| Crystal | Symmetry | Case | Functional | Remark | Result | observed |
|---|---|---|---|---|---|---|
| F4 Gd3 S2 | I4/mmm, no. 139 | -3% [001] uniaxial strain | HSE06 hybrid DFT | - | density of states within about 0.2 eV of the Fermi level 0.182 states/eV per atom; spin polarisation near the Fermi level 58.59 %; largest spin moment on one atom 7.024 μB; energy relative to the unstrained cell 5.664 meV/atom; uniaxial stress, positive in tension -3.726 GPa | - |
| Ge1 Ni1 Pt5 Si2 | I-4m2, no. 119 | - | PET-OMat-S (machine-learned potential) | - | bulk modulus 177 GPa | - |
| rocksalt NbC | Fm-3m, no. 225 | sheared by +2.25% between the [110] and [001] axes | HSE06 hybrid DFT | - | theoretical band gap 0.0 eV | unstrained NbC (Fm-3m): band gap 0 eV (a metal, no gap) |
| Cr1 H6 Li1 Rb2 | P-3m1, no. 164 | - | MACE-MPA-0 (machine-learned potential) | - | elastic constant C44 2.91 GPa; Poisson's ratio (Hill average) 0.289; longitudinal speed of sound in a polycrystal 3.314 km/s; transverse speed of sound in a polycrystal 1.805 km/s; elastic Debye temperature 241.9 K | - |
| Ge3 Mo2 Ni2 Si1 | Pm, no. 6 | - | TPSS | - | density of states within about 0.2 eV of the Fermi level 0.615 states/eV per atom | - |
| Pb2CuInO3S | P4/nmm | - | MACE-MPA-0 (machine-learned potential) | doubtful: it relaxed to a cell whose proportions differ from the given one's by over 8%; without LO-TO splitting | top optical phonon 553 cm-1 | - |
| C2 N2 S1 | Pbca, no. 61 | - | rVV10 | - | hole mass (harmonic mean over directions) 2.606 m_e | - |
| Ag2 O3 Si1 | P212121, no. 19 | -0.8% [010] uniaxial strain | r2SCANh | - | theoretical smallest direct gap 1.738 eV | - |
| S1 Se1 Te2 Zn4 | C2/m, no. 12 | - | r2SCAN meta-GGA | - | energy of formation -0.4 eV/atom | - |
| Pt1 S8 Zr3 | P-3m1, no. 164 | - | vdW-DF2 | - | mean electron mass 0.77 m_e | - |
| O1 Pb1 Te1 Zn1 | P63mc, no. 186 | - | MACE-MPA-0 (machine-learned potential) | without LO-TO splitting | top optical phonon 457 cm-1 | - |
| CaCu2Se2 | P-3m1 | - | HSE06 hybrid DFT | - | theoretical smallest direct gap 1.869 eV; hole mass (harmonic mean over directions) 0.326 m_e | - |
| As1 C2 Hg1 Nb4 | P-6m2, no. 187 | - | r2SCAN meta-GGA | - | density of states within about 0.2 eV of the Fermi level 0.312 states/eV per atom | - |
| B4 Hf3 | Immm, no. 71 | - | PET-OMat-S (machine-learned potential) | - | volume 12 Å³/atom | - |
| Al4 As5 In2 Sb1 | P3m1, no. 156 | - | TASK | - | hole mass (harmonic mean over directions) 0.305 m_e | - |
| TiPt8 | I4/mmm | -3% uniaxial strain along [110] | MEAM (force field) | - | energy relative to the unstrained cell 6.265 meV/atom; uniaxial stress, positive in tension -4.187 GPa | - |